- trigonal tellurium: PBE+rVV10L mean atomic volume 33.4 A^3/atom [expt.: volume 33.77 Å³/atom (diffraction)]
- LaAlO3 (space group I4/mcm): DFT (PBE) a-axis length 5.382 Å, cell length c 7.661 Å, mass density 6.402 g/cm³, ⟨dNN⟩ 2.040 Å, min. La–1NN distance 2.533 Å, maximum distance from La to its first-shell neighbors 2.878 Å [expt.: LaAlO3 (rhombohedral perovskite, R-3c): density 6.51 g/cm³]
- RuRhCo2Al4 (space group Pmm2): WC DOS within ~0.4 eV of EF 0.398 states/eV per atom
- cubic perovskite barium ruthenate: DFT (PBEsol) magnetic moment 0.29 μ_B/atom [expt.: saturation moment per atom 0.16 μB (3C cubic perovskite)]
- ZrNbCl6 (space group No. 225): DFT (PBEsol) mean atomic volume 29.1 A^3/atom
- wurtzite aluminum nitride, +0.8% biaxial strain parallel to (11-20): PET-OMat-S (machine-learned potential) strain energy 1.615 meV/atom, mean in-plane stress σ∥ (positive = tensile) 3.112 GPa
- Ge2Si (space group P3m1), -2% uniaxial strain along [11-20]: DFT (r2SCAN) average transverse strain 0.328 %
- SnGe (space group No. 186), -0.8% [11-20] uniaxial strain: DFT (PBE) (remark: without LO-TO splitting) highest-frequency Γ mode without LO–TO splitting 224 cm^-1
- TiPtSi2 (space group No. 31), -1.5% biaxial strain parallel to (001): DFT (PBE) calculated energy gap 0.00 eV
- KLiTa2O6 (space group No. 146): DFT (PBE) (remark: doubtful: it includes the strain energy of another functional's geometry) ΔEf -2.61 eV/atom
- Li2AgSb (space group No. 63), +1.6% biaxial strain parallel to (001): PET-MAD-S 1.6 (machine-learned potential) strain energy 1.659 meV/atom, mean in-plane stress σ∥ (positive = tensile) 0.779 GPa
- ZrSSe (space group P3m1): optB88-vdW isotropic shear modulus μ (Hill approximation) 25.05 GPa, polycrystalline Young's modulus (Hill) 61.53 GPa, elastic constant C11 124.7 GPa, elastic constant C12 26.65 GPa, elastic constant C13 10.97 GPa
- M-type lutetium tantalate (space group No. 15), at 5 GPa: HSE06@PBE calculated energy gap 6.05 eV
- Ti2CoPtSi2 (space group P21/m), +3.6% uniaxial strain along [100], other dimensions held: DFT (PBEsol) DOS within ~0.4 eV of EF 0.669 states/eV per atom, strain energy 15.48 meV/atom, applied uniaxial stress (σ > 0 for tension) 10.08 GPa
- Pb3HfZrNbO9 (space group P3m1): DFT (PBEsol) ΔEf -2.42 eV/atom
- Sr2ScNbO6 (space group No. 123): SevenNet-l3i5 (machine-learned potential) mean atomic volume 13.8 A^3/atom